Within DFT-PBE, Y2F3Cl3 (space group P-6m2, #187) (remark: doubtful: it includes the strain energy of another functional's geometry) is found to have a ΔHf of -2.78 eV atom⁻¹.
Within DFT-r2SCAN, a two-dimensional crystal of GaSc3SeTe5 is found to have a ΔHf of -1.02 eV atom⁻¹.
Within DFT-r2SCAN, TiGeSi2O8 (space group Imm2, #44) is found to have a conduction-band effective mass of 1.51 m0.
CaZn3O4 (space group P3m1) was studied in SevenNet-l3i5 (machine-learned potential), where its V/N equals 13.7 Å³/atom.
NbFeN2 (space group P-4m2) was studied in DFT-PBEsol (remark: doubtful), where its V/N equals 11.0 Å³/atom.
PbP (space group P4/mmm) was studied in DFT-PBEsol, where its density of states N(E) averaged over approximately EF ± 0.2 eV equals 0.537 states/eV per atom.
Within DFT-PBEsol, RuFe (space group Cmmm, #65) (at p = 8 GPa) is found to have a magnetization M of 1.60 Bohr magnetons per atom.
Within SevenNet-l3i5 (machine-learned potential), tetragonal strontium magnesium tungstate is found to have a V/N of 12.9 Å³/atom.
Within DFT-PBE, TeMoO6 (space group P4/mbm, #127) (at p = 20 GPa) is found to have a calculated minimum direct band gap of 0.877 eV.
RuRh (space group P2/m, #10) (biaxial ε∥ = +2.25%, (010) plane) was studied in DFT-PBE, where its longest Rh–X distance (X = first-shell neighbor) equals 2.828 Å and its strain component in the direction normal to (010) equals -1.310 %.
AgCuAs2S2 (space group Pmn21, #31) (biaxial ε∥ = +1%, (001) plane) was studied in DFT-PBE, where its density of states N(E) averaged over approximately EF ± 0.4 eV equals 0.103 states/eV per atom, its strain energy equals 0.909 meV atom⁻¹ and its ⟨σ∥⟩ (tension positive) equals 0.648 GPa.
As measured, unstrained InP (F-43m) has a volume of 25.41 Å³/atom (diffraction). Within rSCAN, wurtzite indium(III) phosphide (space group P63mc, #186) (biaxial ε∥ = +2%, (0001) plane) is found to have a V/N of 26.4 Å³/atom.